Simulation summary

Calculations on HfMoS₄ in #187 (-1% equibiaxial strain in (0001)) with vdW-DF-C09 (remark: doubtful) yield a mean density of states in a window of roughly ±0.2 eV centred on EF of 0.131 states/eV per atom. Calculations on monoclinic dicopper tin trisulfide (ε_[010] = -2.4%, uniaxial) with DFT-LDA yield a strain energy of 3.027 meV atom⁻¹ and a σ (uniaxial, tension positive) of -2.084 GPa. Calculations on Al₄TaW in #74 with DFT-LDA yield a mean density of states in a window of roughly ±0.4 eV centred on EF of 0.565 states/eV per atom. With DFT (PBE), we obtain for CCrNTi in #47 (under +4.5% shear between [010] and [001]) a magnetization M of 0.0 μB per atom. Calculations on Al₂O₆YYb in #164 (under +2.4% shear between [11̄00] and [0001]) with DFT (PBEsol) (remark: 4f levels left out) yield a direction-averaged hole mass mh (harmonic mean) of 1.138 m_0, a strain energy of 2.763 meV atom⁻¹ and a shearing stress of 3.226 GPa. Calculations on Ga₅Li₁₈Si₃ in #156 with DFT (PBE) yield a heat of formation of -0.2 eV per atom. With r2SCAN+D4, we obtain for Al₅As₅InP in #8 a heat of formation of -0.6 eV per atom. Calculations on Ca₃InMnO₆ in #15 with PBE+U yield a max. atomic spin moment ms of 3.800 μ_B. With DFT (PBEsol), we obtain for rock-salt silver chloride in #225 (under uniaxial strain of +1.5% in the [110] direction, other dimensions fixed) (remark: without LO-TO splitting) a highest Γ-point phonon frequency of 117 1/cm. When unstrained AgCl (Fm-3m) is measured, the highest zone-centre phonon is 105 cm⁻¹ (290 K, far-infrared reflection). Calculations on GeLi₃ in #225 with DFT (PBEsol) yield a mean density of states in a window of roughly ±0.2 eV centred on EF of 0.328 states/eV per atom, a ⟨vF⟩ of 7.614 10⁵ m/s, a VRH shear modulus G of 24.55 GPa, a polycrystalline Young's modulus (Hill) of 59.53 GPa, a C11 of 47.43 GPa and a C12 of 28.02 GPa. With r2SCAN+rVV10, we obtain for GaP₂Y in #156 (remark: without LO-TO splitting) a highest Γ-point phonon frequency of 354 1/cm. Calculations on InGa2As3 in P63mc with DFT (PBE) yield a crystallographic density Dx of 5.156 g cm⁻³, a mean nearest-neighbour (NN) spacing of 2.523 angstrom, a cell length a of 4.156 angstrom, a lattice constant c of 20.63 angstrom and a mean distance between the arsenic site and the 4 closest atoms of 2.558 angstrom. Calculations on niobium pentoxide in #55 with RPBE (remark: doubtful: it includes the strain energy of another functional's geometry) yield a heat of formation of -2.5 eV per atom. Experiment gives Nb2O5 (phase not stated) a formation enthalpy of -462.96 kcal/mol (298 K). Calculations on AsW in #109 (using the TaAs cell parameters) with DFT-LDA yield a mean nearest-neighbour (NN) spacing of 2.588 angstrom and a mean distance between the tungsten site and the 6 closest atoms of 2.590 angstrom. Calculations on wurtzite aluminum antimonide in #186 (-0.75% equibiaxial strain in (101̄0)) with PET-MAD-S 1.6+D3(BJ) (machine-learned potential) (remark: without LO-TO splitting) yield a highest Γ-point phonon frequency of 335 1/cm. In experiments on unstrained AlSb (F-43m), the highest zone-centre phonon is 319 cm⁻¹ (infrared reststrahlen reflectivity). Calculations on O₈Sn₇Zn in #8 (under uniaxial strain of +2% in the [100] direction, other dimensions fixed) with rev-vdW-DF2 yield a direction-averaged hole mass mh (harmonic mean) of 2.379 m_0, a strain energy of 0.526 meV atom⁻¹ and a σ (uniaxial, tension positive) of 0.782 GPa.